Calculated properties

crystal  space group  system  method  remark  result  measured
orthorhombic Sr₂HgF₆  Immm  -  LDA  doubtful: it includes the strain energy of another functional's geometry  formation energy -3.30 eV/atom  -
rhombohedral ordered InP₀.₇₅Sb₀.₂₅  R3m  -  r2SCAN  doubtful  mean lattice thermal conductivity at 300 K 14.21 W/(m K); lattice thermal conductivity across the c axis at 300 K 16.74 W/(m K); lattice thermal conductivity along the c axis at 300 K 9.148 W/(m K); mean lattice thermal conductivity at 300 K with a single isotope of each element 14.27 W/(m K)  -
B2 NiAl  Pm-3m  +1.5% shear strain between [110] and [001]  CHGNet 0.3.0 (machine-learned potential)  -  energy relative to the unstrained cell 0.363 meV/atom; shear stress 0.693 GPa  -
tetragonal Cu₄S₃O  I-42m  at 7.5 GPa  PBEsol+DMFT  -  largest lasting moment of a d shell in the paramagnet 0.027 μB; largest instantaneous moment of a d shell 0.540 μB; mass enhancement of the quasiparticles 1.035  -
tetragonal LaPdGe₂Si  I4mm  -  r2SCAN+rVV10+SOC  -  density of states within about 0.2 eV of the Fermi level 0.243 states/eV per atom  -
trigonal ordered SnS₁.₅Te₀.₅  P3m1  -  r2SCAN+rVV10  -  formation energy -0.42 eV/atom  -
Mg2Cd4S3Se3  P3m1  +2% biaxial strain in the (0001) plane, other dimensions held  r2SCAN  -  computed band gap 1.55 eV  -
monoclinic ordered Cs₀.₇₅Rb₀.₂₅Te  Pm  -  PET-OMAD-S (machine-learned potential)  -  bulk modulus 13 GPa  -
rhombohedral Hf₂ZnN  R-3m  +2.4% biaxial strain in the (0001) plane  r2SCAN  without LO-TO splitting  highest zone-center phonon 498 cm-1  -
tetragonal ScAlPAs  P-4m2  -  PBEsol  -  hole mass (harmonic mean over directions) 0.832 m_e; elastic constant C11 105.1 GPa; elastic constant C12 36.78 GPa; elastic constant C13 59.11 GPa; elastic constant C33 106.4 GPa  -
foordite SnNb₂O₆  -  -1.5% biaxial strain in the (001) plane  r2SCAN+D3(BJ)-ATM  -  mean electronic relative permittivity 6.298; long-wavelength refractive index (mean over directions) 2.510  -
tetragonal ScPt₂Cu  I4/mmm  -  AM05  -  density of states within about 0.2 eV of the Fermi level 0.344 states/eV per atom; mean Fermi velocity 6.189 10⁵ m/s  -
chalcopyrite MgSnP₂  -  -  rMS-RPBEl  -  formation energy -0.34 eV/atom  -
hexagonal W₃Te₄  P6₃/m  -3% uniaxial strain along [1-100]  PBEsol  without LO-TO splitting  highest zone-center phonon 211 cm-1  -
YLiAu4  R3m  -  PET-MAD-S 1.6 (machine-learned potential)  -  volume 18.4 Å³/atom  -
trigonal ordered Hg₀.₁₂₅Zn₀.₈₇₅S  P3m1  -  PET-MAD-S 1.6 (machine-learned potential)  -  formation energy -0.91 eV/atom  -
orthorhombic Ca₃SiO  Imma  -  r2SCAN  -  volume 20.7 Å³/atom  Ca3SiO (Pnma): volume 20.98 Å³/atom (diffraction)
triclinic ordered Zn₀.₅Cd₀.₅SiP₁.₅As₀.₅  P1  -  MACE-MPA-0 (machine-learned potential)  -  formation energy -0.24 eV/atom  -
monoclinic Sc₂InYN₄  C2/m  -  r2SCANh  -  computed smallest direct gap 2.265 eV  -
cubic Pt₃Al  Pm-3m  +1.6% biaxial strain in the (110) plane, other dimensions held  PBEsol  without LO-TO splitting  highest zone-center phonon 205 cm-1  -
NiAs-type NbS  -  +2% uniaxial strain along [1-100]  mBEEF  -  volume 15.4 Å³/atom  unstrained NbS (P63/mmc): volume 15.42 Å³/atom (diffraction)
rhombohedral Ga₅AlP₂As₄  R3  +1.2% uniaxial strain along [1-100]  PBEsol  without LO-TO splitting  highest zone-center phonon 403 cm-1  -
monoclinic BeP  C2/m  -  PBEsol  -  volume 11.9 Å³/atom  -
tetragonal Rb₂HfIBr₅  I4mm  +1.5% shear strain between [110] and [001]  r2SCAN  -  mean distance to the nearest neighbour 2.910 Å; shortest distance from I to its first shell of neighbours 2.872 Å; longest distance from I to its first shell of neighbours 2.872 Å  -